Calculated properties

orthorhombic ordered Sr₀.₅Ca₀.₅Y₂O₄ (#38)
functional: PBEsol
CBM effective mass: 0.75 m₀

rhombohedral hafnium iron nitride (Hf₂FeN) (#166)
functional: MACE-MPA-0 (machine-learned potential)
remark: without LO-TO splitting
top zone-centre optical mode: 325 cm^-1

tetragonal CoHgC₄N₄Se₄ (#82), (001)-plane biaxial strain: -0.8%
functional: PET-OMat-S+D3(BJ) (machine-learned potential)
remark: doubtful: it relaxed to a cell whose proportions differ from the given one's by over 8%
V/N: 21.0 Å³ per atom
lab value: unstrained CoHgC4N4Se4 (I-4): volume = 21.00 Å³/atom (213 K, diffraction)

orthorhombic intermetallic AgCuCoSn (#47), strained +3% in shear between [010] and [100]
functional: PBEsol
computed E_gap: 0.00 eV